Calculated properties

CuAlTi2O6 (space group R3) by LDA => computed maximum bandgap in the neighbourhood of the Fermi energy 1.051 eV, computed energy gap between occupied and unoccupied states 1.051 eV
NaBeAs (space group P63/mmc) by LDA => computed maximum bandgap in the neighbourhood of the Fermi energy 1.252 eV, computed energy gap between occupied and unoccupied states 1.252 eV
anti-K2NiF4-type Ca4Sb2O by HSE06+D3(BJ) => computed maximum bandgap in the neighbourhood of the Fermi energy 1.627 eV, computed energy gap between occupied and unoccupied states 1.627 eV
ordered ZnTe0.25Se0.75 (space group P-43m), neutral selenium vacancy, 32-atom supercell by PBE+D4 => computed maximum bandgap in the neighbourhood of the Fermi energy 1.449 eV, computed energy gap between occupied and unoccupied states 1.449 eV
GaAl6P7 (space group Cm) by PBEsol => computed maximum bandgap in the neighbourhood of the Fermi energy 1.451 eV, computed energy gap between occupied and unoccupied states 1.451 eV
InGaAl2Sb4 (space group I-42m) by PBE0 => computed maximum bandgap in the neighbourhood of the Fermi energy 2.050 eV, computed energy gap between occupied and unoccupied states 2.050 eV
Mg2Cd2STe3 (space group Pmm2), neutral Te vacancy (site 2 of 2), 32-atom cell by HSE06@PBE => computed maximum bandgap in the neighbourhood of the Fermi energy 2.194 eV, computed energy gap between occupied and unoccupied states 2.194 eV
GeSi2 (space group Cm) by HSE06 => computed maximum bandgap in the neighbourhood of the Fermi energy 1.130 eV, computed energy gap between occupied and unoccupied states 1.130 eV
GaSBr (space group Pmmn), neutral gallium vacancy, 24-atom supercell by PBE+D3(BJ) => computed maximum bandgap in the neighbourhood of the Fermi energy 0.833 eV, computed energy gap between occupied and unoccupied states 0.168 eV
SiC (space group Cm) by GFN1-xTB (tight binding) => computed maximum bandgap in the neighbourhood of the Fermi energy 2.145 eV, computed energy gap between occupied and unoccupied states 2.145 eV [measured: SiC (hexagonal, P63mc): band gap 2.86 eV (single crystal, 300 K, indirect, optical absorption)]
zinc blende AlP by PBE0@PBE => computed maximum bandgap in the neighbourhood of the Fermi energy 2.947 eV, computed energy gap between occupied and unoccupied states 2.947 eV [measured: band gap 2.42 eV (cubic)]
ordered TiPtGe0.5Si0.5 (space group R3m), neutral titanium vacancy (site 1 of 2), 24-atom supercell by PBE => computed maximum bandgap in the neighbourhood of the Fermi energy 0.528 eV, computed energy gap between occupied and unoccupied states 0.000 eV
chalcostibite CuSbS2 (space group Pnma), lead replacing antimony, 1 out of 8 by LDA => computed maximum bandgap in the neighbourhood of the Fermi energy 0.673 eV, computed energy gap between occupied and unoccupied states 0.000 eV [measured: CuSbS2 (Pnma): optical gap 1.5 eV (surface oxidised to antimony oxide, optical measurements)]
zinc blende AlN, sulfur replacing nitrogen, 1 out of 27 by PBE => computed maximum bandgap in the neighbourhood of the Fermi energy 3.128 eV, computed energy gap between occupied and unoccupied states 0.000 eV [measured: undoped AlN (zincblende, F-43m): band gap 5.34 eV]
Mg3Zn2O5 (space group R-3m), neutral Mg vacancy (site 2 of 2), 40-atom cell by HSE06+D4 => computed maximum bandgap in the neighbourhood of the Fermi energy 3.474 eV, computed energy gap between occupied and unoccupied states 0.000 eV, total spin magnetic moment of the cell 2 μ_B, highest spin magnetic moment among all atomic sites 0.322 μ_B
sellaite (MgF2), antimony replacing magnesium, biaxial ε_∥ = -2.4% on (001), doping level 1/8 by LDA => computed maximum bandgap in the neighbourhood of the Fermi energy 3.079 eV, computed energy gap between occupied and unoccupied states 0.532 eV [measured: undoped MgF2 (P42/mnm): band gap 12.0 eV]
ZnSn3O4 (space group I4mm), gallium replacing zinc, 1 out of 4 by HSE03 => computed maximum bandgap in the neighbourhood of the Fermi energy 0.736 eV, computed energy gap between occupied and unoccupied states 0.736 eV, total spin magnetic moment of the cell 1 μ_B, highest spin magnetic moment among all atomic sites 0.116 μ_B
γ-Ge3N4 (space group Fd-3m), C substituting for N, 6.25% C by PBEsol => computed maximum bandgap in the neighbourhood of the Fermi energy 1.153 eV, computed energy gap between occupied and unoccupied states 0.000 eV
CsCu2Br3 (space group Cmcm), neutral cesium vacancy, 24-atom supercell by HSE06 => computed maximum bandgap in the neighbourhood of the Fermi energy 3.067 eV, computed energy gap between occupied and unoccupied states 0.198 eV, total spin magnetic moment of the cell 1 μ_B, highest spin magnetic moment among all atomic sites 0.117 μ_B [measured: undoped CsCu2Br3 (Cmcm): optical gap 3.89 eV (powder, photoluminescence excitation peak at room temperature)]
ordered Ga0.5Al0.5N (space group Pmn21), cadmium replacing gallium, 1 out of 8 by PBE => computed maximum bandgap in the neighbourhood of the Fermi energy 2.560 eV, computed energy gap between occupied and unoccupied states 0.000 eV
Cs2ZrBr3I3 (space group R3m), neutral cesium vacancy (site 2 of 2), 36-atom supercell by PBE0 (remark: doubtful: the k-mesh, or the interpolation on it, may be too coarse) => computed maximum bandgap in the neighbourhood of the Fermi energy 2.798 eV
SrAg4PbO4 (space group C2), phosphorus replacing oxygen (3-fold site), 1 out of 12 by HSE06@PBE => computed maximum bandgap in the neighbourhood of the Fermi energy 0.993 eV, computed energy gap between occupied and unoccupied states 0.905 eV, total spin magnetic moment of the cell 1 μ_B, highest spin magnetic moment among all atomic sites 0.168 μ_B
MgGeP2 (space group I-42d) by LDA => computed maximum bandgap in the neighbourhood of the Fermi energy 1.435 eV, computed energy gap between occupied and unoccupied states 1.435 eV [measured: MgGeP2 (sphalerite, F-43m): band gap 2.0 eV]
cubic perovskite BaZrO3 by PBE => computed maximum bandgap in the neighbourhood of the Fermi energy 3.185 eV, computed energy gap between occupied and unoccupied states 3.185 eV [measured: band gap 5.3 eV (cubic perovskite)]